Calculated properties

compound; symmetry; case; experiment; method; remark; result
cubic Cu3SrGe4O12; Im-3; at the lattice parameters of SrCu3Sn4O12; -; DFT (r2SCAN); -; "mean distance to the nearest neighbour 2.076 Å; mean distance from the Ge site to its 6 nearest neighbours 2.033 Å"
CsAuSe2; P4/mbm; at 0.5 GPa; -; evGW0@r2SCAN; -; calculated smallest direct gap 2.728 eV
monoclinic PbZr2KO6; C2/c; -; -; MACE-MPA-0 (machine-learned potential); -; bulk modulus 36 GPa
MnFePt2Ni4; P-4m2; -; -; N12; -; "density of states within about 0.4 eV of the Fermi level 1.322 states/eV per atom; spin polarisation near the Fermi level -14.21 %; largest spin moment on one atom 3.219 μB"
monoclinic Fe2TeSeS2; Pm; pressurized to 8 GPa; -; WC; -; density of states within about 0.2 eV of the Fermi level 0.148 states/eV per atom
trigonal GaAs5Se6Te3; P3m1; ε_biax = +3% in the (0001) plane; -; evGW0@r2SCAN; -; calculated smallest direct gap 0.564 eV
tetragonal CuPd2Pt; P4/mmm; -; -; hybrid DFT (HSE06); -; "density of states within about 0.2 eV of the Fermi level 0.674 states/eV per atom; mean Fermi velocity 5.097 10⁵ m/s"
C14 Laves phase Co2Ta; -; ε_biax = +1.2% in the (10-10) plane; unstrained Co2Ta (Fd-3m): volume = 12.59 Å³/atom (diffraction); DFT (r2SCAN); -; volume 12.5 Å³ per atom
trigonal Pt3MoSi5; P3m1; -; -; DFT (r2SCAN); -; "density 9.328 g/cm³; mean distance to the nearest neighbour 2.463 Å; lattice constant a 3.952 Å; lattice constant c 10.81 Å; mean distance from the Pt site to its 8 nearest neighbours 2.531 Å"
triclinic C9H6AuClN3PS3; P-1; pressurized to 2 GPa; -; rVV10; -; hole mass (harmonic mean over directions) 1.598 m_e
orthorhombic VNb3Y2Ge4; C222; -; -; DFT (PBEsol); -; volume 18.5 Å³ per atom
monoclinic H4CoO2F2; C2/m; -; -; hybrid DFT (HSE06); -; largest spin moment on one atom 2.598 μB
tetragonal GaTaY; P4/nmm; -; -; hybrid DFT (HSE06); -; calculated band gap 0.00 eV
tetragonal InAu2Ti3; P4/mmm; pressurized to 8 GPa; -; hybrid DFT (HSE06); -; "density of states within about 0.2 eV of the Fermi level 0.467 states/eV per atom; spin polarisation near the Fermi level 10.80 %"
tetragonal Au2Nb3; I4/mmm; ε_biax = -0.5% in the (001) plane; -; TM; -; density of states within about 0.2 eV of the Fermi level 0.680 states/eV per atom
monoclinic K4HClBr2; P2/m; -; -; DFT (r2SCAN); -; elastic Debye temperature 207.9 K
trigonal Ti3SbO2; P-3m1; -; -; LDA+U; -; density of states within about 0.2 eV of the Fermi level 0.808 states/eV per atom
tetragonal Sn2Ag6Ca; P4/mmm; -; -; hybrid DFT (HSE06); -; bulk modulus 65 GPa
monoclinic Sn3Y4Si5; C2; -; -; SevenNet-l3i5 (machine-learned potential); doubtful: it relaxed to a cell whose proportions differ from the given one's by over 8%; formation energy -0.44 eV per atom
hexagonal AlLiO2; P63/mmc; pressurized to 4 GPa; -; M05-2X; -; calculated smallest direct gap 8.775 eV
orthorhombic FeHf3; Cmcm; -; -; DFT (LDA); doubtful: it includes the strain energy of another functional's geometry; formation energy -0.18 eV per atom
MnBPb; P21/m; spins parallel; -; DFT (PBEsol); -; volume 15.4 Å³ per atom
tetragonal SiGe7; P-4m2; -; -; DFT (PBEsol); -; elastic Debye temperature 372.5 K
tetragonal Pt2Hf; I4/mmm; -; -; DFT (PBEsol); -; formation energy -1.01 eV per atom